Computed values

Compound & Symmetry & System & Theory & Remark & Result & measured \\
\hline
GaScO₃ & Pnma & - & MACE-MPA-0 (machine-learned potential) & - & volume 10.4 Å³/atom & - \\
InC & Fm3̄m & on the lattice of InN & DFT (r2SCAN) & - & density of states within about 0.2 eV of the Fermi level 0.474 states/eV per atom; mean Fermi velocity 8.385 10⁵ m/s; shear modulus (Hill average) 80.45 GPa; Young's modulus (Hill average) 213.6 GPa; elastic constant C11 358.7 GPa; elastic constant C12 129.8 GPa & - \\
BiPS₄ & I4̄ & - & DFT-PBEsol & - & volume 23.1 Å³/atom & BiPS4 (Ibca): volume = 24.13 Å³/atom (diffraction) \\
CuYK₂I₆ & Fm3̄m & - & hybrid DFT (HSE06) & - & calculated smallest direct gap 3.600 eV & - \\
Cd3SSeTe & P3m1 & - & revPBE & doubtful: it includes the strain energy of another functional's geometry & formation energy -0.53 eV/atom & - \\
Al₂NiCo & P4/mmm & at 6 GPa & DFT-PBEsol & without LO-TO splitting & highest zone-center phonon 405 cm-1 & - \\
Ca3SnSe4 & Pmmm & - & DFT-PBEsol & - & formation energy -1.63 eV/atom & - \\
Ge₃Si₂C & Cm & +1.5% shear strain between [001] and [010] & AM05 & doubtful: the cell's symmetry or starting geometry may have kept it from a lower structure & density of states within about 0.4 eV of the Fermi level 0.103 states/eV per atom & - \\
ZrO₂ & P4₂/nmc & -1% biaxial strain in the (110) plane & rigid-ion Morse (force field) & doubtful & energy relative to the unstrained cell 5.282 meV/atom; mean in-plane stress, positive in tension -7.796 GPa & - \\
TiBaO₃ & Amm2 & - & PET-OMat-S (machine-learned potential) & - & volume 13.6 Å³/atom & volume = 12.87 Å³/atom (diffraction) \\
Al₄Ni₃Pt & R3 & - & PET-OMat-S (machine-learned potential) & - & shear modulus (Hill average) 80.77 GPa; Young's modulus (Hill average) 207.5 GPa; elastic constant C11 260.6 GPa; elastic constant C12 104.9 GPa; elastic constant C13 111.0 GPa; elastic constant C33 268.6 GPa & - \\
Ge₂MoCrTe₆ & - & two-dimensional crystal, +2% biaxial strain in its plane & DFT (r2SCAN) & - & magnetic moment 0.60 μB/atom & - \\
CrNbCSi & R3m & at 6 GPa & DFT-PBE & - & magnetic moment 0.16 μB/atom & - \\
Pt₂Co₃Fe₃ & Pmmm & - & DFT (LDA) & - & density of states within about 0.2 eV of the Fermi level 1.230 states/eV per atom; spin polarisation near the Fermi level -25.74 %; largest spin moment on one atom 2.531 μB & - \\
GeSiO₄ & P2₁/c & +2.4% biaxial strain in the (010) plane & DFT-PBE & - & calculated band gap 2.27 eV & - \\
SnHfSe₄ & R3̄m & - & DFT-PBE & - & density of states within about 0.2 eV of the Fermi level 0.386 states/eV per atom & - \\
Ge3As4 & I-43d & +1.6% biaxial strain in the (001) plane & DFT-PBE & - & calculated band gap 0.00 eV & - \\
FeMnGe & P6₃/mmc & -0.5% biaxial strain in the (0001) plane & DFT (LDA) & - & density of states within about 0.2 eV of the Fermi level 0.783 states/eV per atom; spin polarisation near the Fermi level 3.16 %; largest spin moment on one atom 2.000 μB; energy relative to the unstrained cell 1.065 meV/atom; mean in-plane stress, positive in tension -2.849 GPa & - \\
hexagonal WO₃ & P6/mmm & +1% uniaxial strain along [11-20] & DFT-PBE & - & lattice constant c 3.833 Å; density 6.206 g/cm³; mean distance to the nearest neighbour 1.921 Å; shortest distance from W to its first shell of neighbours 1.916 Å; longest distance from W to its first shell of neighbours 1.935 Å; mean transverse strain -0.136 % & unstrained WO3 (P21/c): density = 7.16 g/cm³ (specific gravity); unstrained WO3 (P6/mmm): a = 7.298, c = 3.899 Å (powder, diffraction) \\
Ge₂Si & Imma & +0.75% shear strain between [001] and [100] & HSE06@PBE & - & calculated smallest direct gap 0.961 eV & - \\
TiPt3SSe7 & Pm & - & DFT-PBE & doubtful & density of states within about 0.4 eV of the Fermi level 0.225 states/eV per atom & - \\
AlGa₃As₄ & Pmm2 & - & DFT-PBE & without LO-TO splitting & highest zone-center phonon 359 cm-1 & - \\
MoWN & Imma & - & DFT (LDA) & - & density of states within about 0.2 eV of the Fermi level 0.505 states/eV per atom & - \\
GeSi₄ & R3m & -0.75% biaxial strain in the (0001) plane & PET-MAD-S 1.6 (machine-learned potential) & - & volume 20.4 Å³/atom & - \\